Formula	Space group	System	Method	Remark	Result	measured
MoCuAl2	Cmmm	V(Mo)^{×}, 32-atom cell, from the pure elements	PBEsol	-	formation enthalpy 1.30 eV	-
TaCo	P21/m	-	HSE06	-	density of states within about 0.4 eV of the Fermi energy 0.329 states/eV per atom	-
K2HfTaO6	Fm-3m	V(Hf)^{×}, 40-atom cell, from the pure elements	PBEsol	-	formation enthalpy 18.02 eV	-
Cs2Pt2NiSe4	Fmmm	(1 1 0) facet, 5.7 Å film	HSE12s	-	conduction band minimum below the vacuum level 3.49 eV	-
BiTlF6	R-3	Pb(Bi), 1 in 4	r²SCAN	-	cell parameter a 5.391 Å; c-axis length 16.09 Å; mean dopant-site bond length (CN = 6) 2.245 Å; atomic volume change ΔΩ/Ω_0 -0.800 %	-
TaPt2	-	thin film exposing the (001) face, about 8 Å thick ({11-20} on the underlying hexagonal axes), with Al for the outermost Ta	HSE03	doubtful: this k-mesh is coarse for a metal	work function 4.59 eV	-
Pb4SnSe4Te	Cm	(010) surface, 4.3 Å film	HSE12s	-	computed band gap 1.77 eV	bulk Pb4SnSe4Te (alloy, Fm-3m): band gap 0.14 eV (300 K, handbook value)
Sr2AgPdNi7Au	P-6m2	-	r²SCAN	-	density 8.568 g/cm³; mean nearest-neighbour (NN) spacing 2.592 Å; cell parameter a 5.204 Å; c-axis length 8.241 Å; average distance between Au and its 6 nearest neighbours 2.568 Å; average distance between Ni and its 6 nearest neighbours 2.535 Å	-
VMn2As	Fm-3m	P substituting for As, 1 in 8	HSE06	-	density of states within about 0.4 eV of the Fermi energy 0.046 states/eV per atom	-
L10 CoNi	-	(1 1 0) facet, 8.6 Å film	LDA	-	magnetic moment per atom 1.18 μB per atom	-
SrMo15	Cmmm	middle pair	r²SCAN+D3(BJ)-ATM	-	density of states within about 0.4 eV of the Fermi energy 0.639 states/eV per atom	-
BiInSe3	Pnma	(0 0 1) facet, 13.5 Å film	SevenNet-0 (machine-learned potential)	-	surface energy γ 0.01 J m⁻²	-
CrRu2	P6_3/mmc	(10-10) facet, 7.1 Å film	LDA	-	work function 4.32 eV	-
Pd5Cu3	Cmmm	V(Pd)^{×} (site 2 of 3), 32-atom cell	HSE06	-	density of states within about 0.4 eV of the Fermi energy 0.527 states/eV per atom	-
In4GaNAs4	I-4	(1 0 0) facet, 13.6 Å film	r²SCAN	-	conduction band minimum below the vacuum level 4.26 eV	-
InAl3P4	Cm	(010) surface, 9.8 Å film	HISS	-	conduction band minimum below the vacuum level 3.63 eV	-
Ca3Sb2P	P63	-	HSE06	doubtful: it includes the strain energy of another functional's geometry	mixing enthalpy with respect to P-62m CaP and P-62m CaSb 50.03 meV/atom	-
Sr3PdP4	Immm	-	HISS	doubtful	computed minimum direct band gap 0.346 eV	-
Ti3AuAl2	Cmmm	(0 1 0) facet, 11.7 Å film	PBEsol	-	surface energy γ 1.97 J m⁻²	-
Na6OTe2	P-3m1	V(Te)^{×}, 27-atom cell, from the pure elements	PET-OMat-S (machine-learned potential)	-	formation enthalpy 3.56 eV	-
Sr2IrInO6	C2/m	V(Sr)^{×}, 30-atom cell, from the pure elements	mBEEF	doubtful: it includes the strain energy of another functional's geometry	formation enthalpy 6.88 eV	-
IrGeP	Pmn21	neutral Ge vacancy, 24-atom cell, from the pure elements	MACE-MPA-0 (machine-learned potential)	-	formation enthalpy 2.25 eV	-
Ba2AgAuAs2	P-6m2	V(Au)^{×}, 24-atom cell, from the pure elements	optB88-vdW	doubtful: it includes the strain energy of another functional's geometry	formation enthalpy 0.76 eV	-
HfZrTiS4Se2	Cm	-	HSE06+D3	-	density 4.896 g/cm³; mean nearest-neighbour (NN) spacing 2.499 Å; cell parameter a 18.68 Å; lattice parameter b 3.601 Å; c-axis length 6.087 Å; lattice parameter β (conventional cell) 90.28 deg	-
SrZrO3	C2/c	(1 1 0) facet, 11.1 Å film	MS-B86bl	-	ionization potential 4.53 eV	-
SnSiGe2	Imm2	(1 1 0) facet, 11.8 Å film, hydrogen-capped	LDA	-	ionization potential 4.61 eV	-
Ag2SiS3	Cmc2_1	-	r²SCAN	-	computed minimum direct band gap 2.143 eV	-
Y2Ni2Ga	Immm	(0 1 0) facet, 7.9 Å film	r²SCAN	-	surface energy γ 1.40 J m⁻²	-
SrBi2HfS5O	P1	-	HSE06	-	computed band gap 2.58 eV	-
VTaC2	P3	-	optB88-vdW	-	density of states within about 0.4 eV of the Fermi energy 0.494 states/eV per atom	-
PtPd4InGe	P4/mmm	Co substituting for Pt, 1 in 4	r²SCAN	-	cell parameter a 4.024 Å; c-axis length 6.959 Å; mean dopant-site bond length (CN = 12) 2.823 Å; atomic volume change ΔΩ/Ω_0 -0.415 %	-
bct Sn	I4/mmm	(0 0 1) facet, 21.9 Å film	MGGAC	-	work function 4.33 eV	Sn (A5, I41/amd): work function 4.31 eV (photoelectric)